Computed values

| compound | space group | system | theory | result | lab value |
|---|---|---|---|---|---|
| half-Heusler LiCdP | F-43m | - | PBEsol | ρ_calc 4.531 g/cc; average nearest-neighbor distance 2.615 Å; cell length a 6.040 Å; average Cd-site bond length (4 nearest neighbors) 2.615 Å | a = 6.1 Å (MgAgAs type) |
| tetragonal rutile tin(IV) oxide | - | at 6 GPa | PBE0@PBE | computed minimum direct band gap 3.781 eV | SnO2 (rutile, P42/mnm) at ambient pressure: band gap 3.7 eV (0 K) |
| LiNa7Se4 | P-43m | - | PBEsol | signed birefringence (nε − nω) 0.000 | - |
| cobalt monotelluride (CoTe) | P63/mmc | - | PBE | mean Fermi velocity ⟨vF⟩ 3.235 10⁵ m/s | - |
| Cd2SSe | P-4m2 | +1% uniaxial strain along [001] | GLLB-SC | orientationally averaged effective hole mass (harmonic average) 0.318 m₀ | - |
| ZnBeS2 | P-4m2 | - | PET-OMat-S (machine-learned potential) | mean atomic volume 17.2 Å³ per atom | - |
| TaO | Pm-3m | - | SCAN | mean atomic volume 12.3 Å³ per atom | TaO (Fm-3m): volume 10.81 Å³/atom (diffraction) |
| rocksalt barium monoselenide | - | -1% biaxial strain parallel to (001) | PBEsol on HSE06 bands+SOC | electron mobility (directional average, 300 K) 43.00 cm²/Vs; mean electron mobility in the plane of strain at 300 K 42.99 cm²/Vs; electron mobility perpendicular to the strained plane at 300 K 43.03 cm²/Vs | - |